Simulation summary

Experimentally, Na4OI2 (I4/mmm) has a volume of 24.67 Å³/atom (diffraction). When Na4OI2 [I4/mmm] is calculated with PBE, the cell volume per atom is 25.5 Å3/atom.
When hexagonal ScZnGa [P6$_{3}$mc] is calculated with r²SCAN, the density ρ is 5.74 g/cm^3, the cohesive energy per atom is 3.40 eV per atom and the total DOS at the Fermi energy is 0.15 per eV per atom.
When tetragonal Lu$_{2}$TlPb$_{2}$ [I4/mmm] (nonmagnetic calculation) is calculated with r²SCAN, the formation energy is -0.23 eV per atom.
When rhombohedral TlLaO$_{2}$ [R-3m] is calculated with r2SCAN+rVV10, the density ρ is 8.22 g/cm^3, the energy relative to competing phases is 116 meV atom⁻¹ and the cohesive energy per atom is 5.55 eV per atom.